r2SCAN predicts that SrMg4PbSb2 [R-3m, #166] has a net magnetization of 0.00 Bohr magnetons per atom.
r2SCAN predicts that Ti4MnAl8 [Cmmm, #65] has a computed band gap of 0.00 eV.
r2SCAN predicts that CsLiF2 [C2/c, #15] has a D_calc of 4.14 g cm⁻³ and an energy above the convex hull of competing phases of -5 meV per atom.
r²SCAN+rVV10 gives Pu(OH)3 [P63] a formation energy of -1.95 eV/atom.
r²SCAN+U predicts that Ac2NiCoO6 [R-3, #148] has a magnetization of 0.29 T.
r2SCAN gives Li2BeF4 [Pbam, #55] a mean atomic volume of 8.0 Å^3/atom. As measured, Li2BeF4 (R-3) has a volume of 10.82 Å³/atom (diffraction).
r2SCAN predicts that Cs3CuCoO4 [Immm, #71] has a net magnetization of 0.00 Bohr magnetons per atom.
r²SCAN+U predicts that RbNiF4 [P4/mmm, #123] has a largest atom-resolved magnetic moment of 0.87 μB, a magnetization of 0.00 T and a lowest energy among non-FM spin configurations, referenced to FM of -5 meV per magnetic atom.
r2SCAN gives Sc2NiAl4Si3 [P-3m1, #164] a mean atomic volume of 17.9 Å^3/atom.
r²SCAN+rVV10 predicts that TlAlSe2 [I4/mcm, #140] has a D_calc of 6.25 g cm⁻³, an energy above the convex hull of competing phases of -71 meV per atom and a cohesive energy of the solid of 3.75 eV/atom.
HSE06 gives CsLaSe2 [R-3m, #166] a computed band gap of 2.94 eV.
PBE gives GdAl2Si2 [P-3m1, #164] a formation energy of -0.39 eV/atom.
r²SCAN+rVV10 gives K2Ti5O8N2 [C2/m] a mean atomic volume of 12.2 Å^3/atom.
r²SCAN+rVV10 predicts that Cs2NaTaTe4 [I-4] has a mean atomic volume of 45.2 Å^3/atom.
r2SCAN gives LaIr2Be2 [I4/mmm, #139] a net magnetization of 0.00 Bohr magnetons per atom.
r²SCAN+U gives FeSbO4 [P2/c] a mean atomic volume of 10.9 Å^3/atom.